DFT results

Compound & Symmetry & Case & Theory & Remark & Result & experimental value \\
\hline
zirconium titanium niobium nitride Zr2Ti2NbN5 & R3m & neutral Nb-on-Zr antisite defect (Nb_Zr) (site 1 of 2), 40-atom simulation cell, with respect to the elemental phases & r2SCAN+SOC & - & E_f 1.30 eV & - \\
Ti2HfSiC4 & P3m1 & - & HSE06 & - & volume per atom 12.9 Å³/atom & - \\
zirconium vanadium nitride Zr3VN & C2/m & - & r2SCAN & - & ρ_calc 6.324 g/cm³; average nearest-neighbor distance 2.136 Å; lattice parameter a 7.046 Å; unit-cell parameter b 9.998 Å; cell parameter along the c axis 6.096 Å; lattice angle β of the conventional cell 124.1 deg & - \\
intermetallic AgCu2Sn4(10-11) & R-3m & film thickness 3.7 Å & PBEsol & doubtful & density of states N(E) averaged over approximately EF ± 0.2 eV 0.482 states/eV per atom & - \\
zirconium iron arsenide Zr6FeAs2 & P-62m & - & r2SCAN & - & density of states N(E) averaged over approximately EF ± 0.4 eV 0.872 states/eV per atom; Voigt–Reuss–Hill shear modulus 66.36 GPa; aggregate Young's modulus Y (VRH) 170.2 GPa; C11 214.3 GPa; C12 85.71 GPa; C13 96.58 GPa & - \\
Zr4TiIn3 & I4/mmm & - & HSE03 & - & calculated energy band gap 0.00 eV & - \\
Au6CuAl2 & Fmmm & (010) surface, 11.2 Å film & HSE06 & doubtful: it includes the strain energy of another functional's geometry & surface energy σ 0.74 J m⁻² & - \\
Ba8Au2P & C2/m & (001) surface, 14.8 Å film & r2SCAN+D3(BJ)-ATM & - & workfunction 2.48 eV & - \\
intermetallic MgCoGa2(0 1 0) & P21/c & film thickness 3.6 Å & LDA & doubtful: it includes the strain energy of another functional's geometry & surface energy σ 1.45 J m⁻² & - \\
yttrium nickel germanide Y2NiGe6 & Pm & La on the Y site (La_Y) (10-fold site), 1 in every 8 substituted & HSE06 & - & density of states N(E) averaged over approximately EF ± 0.4 eV 0.217 states/eV per atom & - \\
intermetallic TiCoPtGa & - & (100) film, ~10 Å thick, outermost Ga replaced by In & PBEsol & - & average nearest-neighbor distance 2.543 Å; thickness excluding van der Waals radii 8.781 Å; nearest-neighbor distance between a substituted site and the rest of the film 2.700 Å & - \\
y-Y2Si2O7 & - & Cd on the Y site (Cd_Y), 1 in every 8 substituted & vdW-DF2 & - & total spin magnetic moment of the cell 1 μ_B; largest local magnetic moment (spin contribution) 0.227 μ_B & - \\
sodium cobalt nickel oxide NaCoNi2O6 & C2/m & (1 0 0) surface plane, film thickness 9.3 Å & r2SCAN+rVV10 & - & ionization potential (IP) 6.77 eV & - \\
PbO & P212121 & (001) surface, 13.0 Å film & r2SCAN & - & ionization potential (IP) 4.73 eV & - \\
HgCd4SeTe4 & P1 & Cu on the Cd site (Cu_Cd) (site 4 of 4), 1 in every 12 substituted & HSE06 & - & ΔE_sub 1.36 eV & - \\
tantalum niobium tungsten carbide Ta2NbWC4 & P4mm & (1 1 0) surface plane, film thickness 4.4 Å & HSE06 & doubtful: it includes the strain energy of another functional's geometry & surface energy σ 1.67 J m⁻² & - \\
intermetallic Sc3IrGa2Al3 & - & (10-10) film, about 12 Å thick, orientation given in the ordered crystal's axes, with tin in place of the outermost gallium & LDA & - & workfunction 3.89 eV & - \\
HgCu2SiS4 & I-42m & - & r2SCAN & - & volume per atom 19.2 Å³/atom & - \\
rubidium uranium gold selenide RbUAuSe3 & Cmcm & (1 1 0) surface plane, film thickness 7.9 Å & r2SCAN & - & calculated energy band gap 0.68 eV & - \\
Fe3CoPtNi5 & Pm & - & PBEsol & - & formation enthalpy -0.04 eV/atom & - \\
Ag2K2GeSe4(0 0 1) & Fddd & film thickness 10.7 Å & r2SCAN & - & calculated energy band gap 1.87 eV & bulk Ag2K2GeSe4 (orthorhombic): band gap 2.0 eV \\
BaRu2Ge2 & Fddd & (100) surface, 7.9 Å film & r2SCAN & - & average nearest-neighbor distance 2.568 Å; film thickness measured between the outermost atomic centers 6.403 Å; minimum interatomic distance 2.335 Å & - \\
magnesium vanadium oxide MgV2O4 & I41/amd & Ag on the Mg site (Ag_Mg), 1 in every 4 substituted & r2SCAN & not the ground state & lattice parameter a 5.970 Å; cell parameter along the c axis 8.472 Å; doped-site bond distance d_avg, averaged over the 4 nearest neighbours 2.173 Å; relative variation of the volume per atom 2.235 % & - \\
PbCN2 & Pnma & - & r2SCAN+rVV10 & - & volume per atom 15.5 Å³/atom & PbCN2 (Pna21): volume 15.75 Å³/atom (diffraction) \\